Computed values

| Formula | Symmetry | System | Functional | Result | measured |
|---|---|---|---|---|---|
| Bi₃Se₄ | R3̄m | two-dimensional (2D) nanosheet, 2L | LDA (VWN) | density of states within about 0.2 eV of the Fermi level 0.356 states/eV per atom | - |
| orthorhombic zinc germanium nitride | - | (100) surface, slab thickness = 13.8 Å | HSE06@PBE | theoretical band gap 2.25 eV | bulk ZnGeN2 (orthorhombic, Pna21): band gap = 3.3 eV (direct) |
| Ga₂AsSb | P3m1 | (112̄0) surface, slab thickness = 10.6 Å | DFT (PBE) | surface energy 0.36 J/m² | - |
| Al₃P₂As | P3m1 | (112̄0) surface, slab thickness = 3.9 Å | DFT (PBEsol) | electron affinity 3.84 eV | - |
| zirconium titanate (ZrTiO₄) | Pc | (010) surface, slab thickness = 9.9 Å | WC | theoretical smallest direct gap 3.654 eV | bulk ZrTiO4 (alloy, Pbcn): band gap = 3.65 eV (diffuse reflectance at room temperature) |
| beta-MoB2 | R-3m | (11-20) surface, 7.5 Å film | PET-OMat-S (machine-learned potential) | surface energy 3.05 J/m² | - |
| ZrSi2-type hafnium digermanide | - | (010) surface, slab thickness = 14.7 Å | CHGNet 0.3.0 (machine-learned potential) | surface energy 0.65 J/m² | - |
| PdNiGe2 | Pmn21 | - | DFT (PBEsol) | formation energy -0.41 eV per atom | - |